KCo2P2 [I4/mmm, tetragonal]
functional: r2SCAN meta-GGA
magnetic moment: 0.00 μB per atom

KLaTe2 [R-3m, rhombohedral], (10-14) surface
functional: r2SCAN+rVV10
ionisation energy: 4.87 eV

MgMo5Zn4Ga10 [I4/m]
functional: r2SCAN meta-GGA
formation energy per atom: -0.15 eV/atom

BaAgZnAlTe4 [I-4], (001) surface
functional: r2SCAN+rVV10
specific surface energy: 0.43 J/m²

SrTa4C4 [I4/m, tetragonal]
functional: DFT (PBEsol)
bulk elastic modulus: 200 GPa

Cd2PCl [I-42d, tetragonal]
functional: HSE06+D3
calculated min. direct gap: 2.06 eV
calculated band gap in the presence of spin-orbit coupling: 1.98 eV
calculated density: 4.50 g cm⁻³
energy above the convex hull of competing phases: 78 meV atom⁻¹

SiC (carborundum) [Cmc21, orthorhombic]
functional: HSE06 hybrid DFT
cell volume per atom: 10.4 Å^3/atom
measured: SiC (R3m): volume = 10.33 Å³/atom (diffraction)

K3BiO [P21/m, monoclinic]
functional: HSE06 hybrid DFT
calculated electronic band gap: 1.26 eV

WAl3 [C2/m]
functional: r2SCAN meta-GGA
cell volume per atom: 15.0 Å^3/atom

Ir2SnSb4Te [Pnnm, orthorhombic]
functional: r2SCAN meta-GGA
formation energy per atom: -0.42 eV/atom

CsSnP [P63mc, hexagonal], (21-30) surface
functional: r2SCAN meta-GGA
ionisation energy: 2.41 eV

NaGaTe2 [I-42d, tetragonal]
functional: r2SCAN meta-GGA
electronic dielectric permittivity εel (r2SCAN meta-GGA): 6.05

Nb2VO3 [P4/mmm, tetragonal]
functional: r2SCAN meta-GGA
elastic shear modulus: 142 GPa
Young's modulus: 354 GPa

RbCuSe [Pnma, orthorhombic]
functional: DFT (PBEsol)
weighted surface energy of the Wulff shape: 0.27 J/m²
area fraction of the dominant facet family in the Wulff shape: 34 %
equilibrium crystal shape (ECS) flatness: 1.02
elongation of the equilibrium crystal habit: 1.32
degree of sphericity of the equilibrium crystal habit: 0.92
formation energy E_f of 5 nm NPs: -0.585 eV/atom

ordered Zr0.5Ti0.5Co2 [F-43m, cubic], (211) surface
functional: r2SCAN meta-GGA
specific surface energy: 2.48 J/m²

TiSb2 (titanium diantimonide) [C2/m, monoclinic]
functional: DFT (PBEsol)
calculated density: 7.43 g cm⁻³
energy above the convex hull of competing phases: 112 meV atom⁻¹
DOS at EF: 0.40 per eV per atom

K2ZnZrSe3S [Pm, monoclinic]
functional: r2SCAN+rVV10
elastic shear modulus: 22 GPa
Young's modulus: 57 GPa

Lu6Bi9MgTe24 [R3m]
functional: r2SCAN+rVV10
formation energy per atom: -0.73 eV/atom

CoNi2H [P-3m1, trigonal]
functional: r2SCAN meta-GGA
magnetic moment: 0.70 μB per atom

Ta8Au4N3 [P2/m, monoclinic]
functional: r2SCAN meta-GGA
magnetic moment: 0.00 μB per atom

Mn2GeO6 [Pbcn]
functional: r2SCAN meta-GGA
bulk elastic modulus: 247 GPa

Si15O8N14 [Cc, monoclinic], (310) surface
functional: r2SCAN meta-GGA
remark: perhaps lowered by a distortion
specific surface energy: 2.13 J/m²

NaLa2CoO6 [P21/c, monoclinic]
functional: r2SCAN meta-GGA
remark: the magnetic order is undecided
magnetic moment: 0.00 μB per atom

AcWO4Cl [C2/m, monoclinic]
functional: r2SCAN meta-GGA
calculated density: 5.71 g cm⁻³
energy above the convex hull of competing phases: 44 meV atom⁻¹
cohesive energy Ec: 6.34 eV/atom

BaLa2NiO5 [P-421m, tetragonal]
functional: r2SCAN+U
magnetic moment: 0.00 μB per atom

K2CaSnO4 [Pbcm]
functional: r2SCAN+rVV10
magnetic moment: 0.00 μB per atom

Ta3Ru8Sn5 [P4/mmm]
functional: r2SCAN meta-GGA
magnetic moment: 0.00 μB per atom

Mo24N13 [Pm]
functional: r2SCAN meta-GGA
bulk elastic modulus: 321 GPa

Ca4ScGaAl2O10 [P21/c, monoclinic], (10-1) surface
functional: DFT (PBEsol)
specific surface energy: 1.38 J/m²

MgZn3BeSe5 [P3m1, trigonal]
functional: r2SCAN meta-GGA
calculated density: 4.77 g cm⁻³
energy above the convex hull of competing phases: 76 meV atom⁻¹
cohesive energy Ec: 3.17 eV/atom

BaSrSi2N4 [Cmc21, orthorhombic], (010) surface
functional: r2SCAN+rVV10
electron affinity (semilocal DFT): -1.48 eV
E_vac − E_VBM (semilocal DFT): 1.90 eV

Ta8N13 [Pmm2, orthorhombic]
functional: r2SCAN meta-GGA
formation energy per atom: -1.24 eV/atom